{"formula": "In₂Ga₂N₃As", "sg": "Pmm2", "case": "(010) plane strained biaxially by +2.4%", "xc": "hybrid DFT (HSE06)", "volume [A^3/atom]": 16}
{"formula": "Ti2GaAl", "sg": "Fm-3m", "xc": "DFT (LDA)", "volume [A^3/atom]": 15}
{"formula": "chalcopyrite zinc silicon nitride", "xc": "PET-OMat-S (machine-learned potential)", "volume [A^3/atom]": 11}
{"formula": "Sc2SeTe", "sg": "R3m", "xc": "DFT (PBEsol)", "volume [A^3/atom]": 22}
{"formula": "VW", "sg": "P4/nmm", "xc": "hybrid DFT (HSE06)", "volume [A^3/atom]": 14}
{"formula": "Ga₅AlN₂P₄", "sg": "P3m1", "case": "(112̄0) plane strained biaxially by -0.8%", "xc": "PET-OMat-S+D3(BJ) (machine-learned potential)", "volume [A^3/atom]": 17}
{"formula": "Sn₃Se₃S₂Te", "sg": "P1", "xc": "r2SCAN+rVV10", "volume [A^3/atom]": 26}
{"formula": "CdZn₂SeTe₂", "sg": "P2", "case": "uniaxial strain ∥ [010]: -1.2%", "xc": "SCAN+rVV10", "volume [A^3/atom]": 25}
{"formula": "CuPd₂In", "sg": "Fm3̄m", "xc": "DFT (LDA)", "volume [A^3/atom]": 15}
{"formula": "nickel selenide", "sg": "R3̄m", "xc": "r2SCAN+rVV10", "volume [A^3/atom]": 18, "experimental value": "NiSe (P63/mmc): volume 15.51 Å³/atom (diffraction)"}
{"formula": "Y4Ag3AuTe2", "sg": "Imm2", "xc": "hybrid DFT (HSE06)", "volume [A^3/atom]": 27}
{"formula": "TaSi", "sg": "P6̄m2", "xc": "vdW-DF", "volume [A^3/atom]": 17}
{"formula": "Ta₂HfW₅", "sg": "P4̄m2", "xc": "SevenNet-l3i5 (machine-learned potential)", "volume [A^3/atom]": 17}
{"formula": "Au₂Pd₂SnSb", "sg": "R3m", "xc": "PET-OMAD-S (machine-learned potential)", "volume [A^3/atom]": 20}
{"formula": "KNCO", "sg": "R3m", "xc": "DFT (r2SCAN)", "volume [A^3/atom]": 20}
{"formula": "Cu₂Ge", "sg": "Fm3̄m", "xc": "DFT (LDA)", "volume [A^3/atom]": 14}